DFT results

With PBE, we obtain for SnMg$_{4}$SiO$_{8}$ in No. 10 a calculated smallest direct gap of 3.409 eV. With r2SCAN, we obtain for beta-GaS in P63/mmc (on the lattice of GaSe) a calculated smallest direct gap of 1.279 eV. Measurements on unstrained GaS (P63/mmc) find a smallest direct gap of 2.92 eV (modulated reflectance at room temperature). With PBE0@PBE, we obtain for the potassium bismuth hafnium oxide KBiHf$_{2}$O$_{6}$ in No. 38 (at 8 GPa) a calculated smallest direct gap of 6.247 eV. Calculations on the scandium indium gallium oxide Sc$_{2}$InGaO$_{6}$ in No. 187 with HSE06 yield a calculated smallest direct gap of 4.208 eV. Calculations on the indium aluminum nitride InAlN$_{2}$ in No. 156 with GW (G0W0 from PBE) yield a calculated smallest direct gap of 1.923 eV. Measurements on Al0.5In0.5N (alloy, wurtzite, P63mc) find an optical gap of 2.56 eV (film, sputtered on sapphire, degenerate n-type 10^20-10^21 cm-3, Burstein-Moss shifted). With HSE06@PBE, we obtain for a 2D slab of indium iodide InI a calculated smallest direct gap of 2.719 eV. Calculations on ScN in Fm-3m (on the lattice of InN) with HSE06 yield a calculated smallest direct gap of 2.220 eV. When unstrained ScN (rock-salt, Fm-3m) is measured, the smallest direct gap is 2.1 eV. Calculations on thortveitite-type In2Ge2O7 in C2/m with HSE06@PBE yield a calculated smallest direct gap of 3.441 eV. Experiment gives In2Ge2O7 (C2/m) a band gap of 4.43 eV. Calculations on Ge$_{2}$SeTe in No. 31 with HSE06@PBE yield a calculated smallest direct gap of 0.976 eV. Calculations on the yttrium aluminum nitride YAl$_{3}$N$_{4}$ in No. 221 (on the lattice of ScAl3N4) with HSE06 yield a calculated smallest direct gap of 2.986 eV. With revPBE, we obtain for the indium gallium nitride InGaN$_{2}$ in No. 8 (+1.8% shear strain between [100] and [010]) a calculated smallest direct gap of 0.536 eV. As measured, In0.5Ga0.5N (alloy, wurtzite, P63mc) has a band gap of 1.75 eV (film, 295 K, optical absorption). With GW (G0W0 from PBEsol), we obtain for the scandium aluminum phosphide ScAlP$_{2}$ in No. 156 (at 4 GPa) a calculated smallest direct gap of 2.636 eV. Calculations on the yttrium indium nitride Y$_{2}$InN$_{3}$ in No. 164 with PBE+D3(BJ)-ATM yield a calculated smallest direct gap of 1.996 eV. With PBEsol, we obtain for hexagonal Na$_{3}$P a calculated smallest direct gap of 0.483 eV. Calculations on MgZnO2 in P-6m2 (+0.8% uniaxial strain along [0001]) with GW (G0W0 from PBEsol) yield a calculated smallest direct gap of 3.777 eV. Experimentally, MgZnO2 (alloy, P63mc) has a band gap of 4.5 eV (film). With AM05, we obtain for the magnesium zinc telluride MgZnTe$_{2}$ in No. 160 a calculated smallest direct gap of 1.378 eV. Calculations on the magnesium zinc oxide Mg$_{2}$ZnO$_{3}$ in No. 71 with PBE yield a calculated smallest direct gap of 3.292 eV. With r2SCANh, we obtain for Sc2TaNbO8 in P2 (-2.25% uniaxial strain along [001], other dimensions held) a calculated smallest direct gap of 5.193 eV. With HSE06, we obtain for Mo$_{3}$WSe$_{5}$Te$_{3}$ in No. 156 a calculated smallest direct gap of 0.483 eV. With PBEsol, we obtain for alpha-GeTe in R3m (+1.5% biaxial strain in the (0001) plane, other dimensions held) a calculated smallest direct gap of 0.587 eV. Calculations on SiO2 in P42/mnm (on the lattice of GeO2) with PBEsol yield a calculated smallest direct gap of 2.194 eV. Calculations on CdZnSSe in P3m1 with GW (G0W0 from PBE) yield a calculated smallest direct gap of 1.535 eV. In experiments on Cd0.5Zn0.5S0.5Se0.5 (wurtzite, P63mc), the band gap is 2.45 eV (film, 300 K, optical transmission). Calculations on ScInN2 in P-6m2 with r2SCANh yield a calculated smallest direct gap of 1.712 eV. With WC, we obtain for the yttrium aluminum oxide YAlO$_{3}$ in No. 155 a calculated smallest direct gap of 4.152 eV.